Computed values

According to MACE-MPA-0 (machine-learned potential), Os<sub>2</sub>O<sub>5</sub> (No. 12) has a lowest zone-center optical phonon frequency (negative if imaginary) of 113.1 cm-1.
At the DFT (r2SCAN) level, ZrAg<sub>3</sub>KSe<sub>4</sub> (No. 215) shows a lowest zone-center optical phonon frequency (negative if imaginary) of 36.23 cm-1, an average high-frequency dielectric constant of 4.864, a static refractive index n(0) averaged over directions of 2.205 and a linear birefringence (e-ray index minus o-ray index) of 0.000.
According to hybrid DFT (HSE06), CuIn<sub>2</sub>Co (No. 123) (remark: not the ground state; doubtful: it relaxed to a cell whose proportions differ from the given one's by over 8%) has a calculated band gap E<sub>g</sub> of 0.00 eV.
According to SOGGA, Nb<sub>2</sub>H (No. 21) has a ν<sub>VRH</sub> of 0.400, an isotropic aggregate V<sub>P</sub> of 5.487 km s⁻¹, a transverse sound velocity v<sub>t</sub> of the polycrystalline aggregate of 2.243 km s⁻¹ and a Debye temperature from elastic wave velocities of 324.9 K.
At the RPA@r2SCAN level, AlB2P3 (P3m1) shows a formation energy per atom of -0.35 eV/atom.
According to DFT (LDA), GaMnHf (No. 107) has a C<sub>44</sub> of 78.35 GPa, a ν<sub>VRH</sub> of 0.319, an isotropic aggregate V<sub>P</sub> of 4.837 km s⁻¹, a transverse sound velocity v<sub>t</sub> of the polycrystalline aggregate of 2.496 km s⁻¹ and a Debye temperature from elastic wave velocities of 340.3 K.
At the PET-OMAD-S (machine-learned potential) level, In<sub>3</sub>P<sub>2</sub>Sb (No. 119) (remark: without LO-TO splitting) shows a maximum zone-center phonon frequency (no LO-TO splitting) of 298 cm-1. In experiments on In3P2Sb (alloy, F-43m), the highest zone-centre phonon is 295 cm⁻¹ (film, room-temperature Raman scattering).
At the PET-MAD-S 1.6 (machine-learned potential) level, AlInTlAgF<sub>6</sub> (No. 216) shows a formation energy per atom of -2.57 eV/atom.